DFT results

FePd (R-3m, rhombohedral), neutral missing Pd atom, supercell size: 32 atoms, chemical potential limit: Fe-rich by PBEsol → formation enthalpy 2.09 eV
low cristobalite (SiO<sub>2</sub>), neutral missing Si atom, 24-atom simulation cell by PBEsol → total magnetic moment per cell 4 μB, largest local spin magnetic moment μ<sub>spin</sub> 0.763 μB
ordered In<sub>0.5</sub>Al<sub>0.5</sub>Sb (P-4m2, tetragonal), (001) biaxial strain, ε<sub>∥</sub> = -2.25% by rev-vdW-DF2 → theoretical maximum gap around the Fermi energy 0.565 eV, theoretical energy gap between occupied and unoccupied states 0.565 eV
rock-salt SnSe, (001)-oriented surface, 12.0 Å thick film by SCAN → CBM depth below vacuum 3.55 eV [expt.: SnSe (orthorhombic (GeS-type, Pnma)): electron affinity 4.03 eV ((100) face, photoemission plus optical absorption)]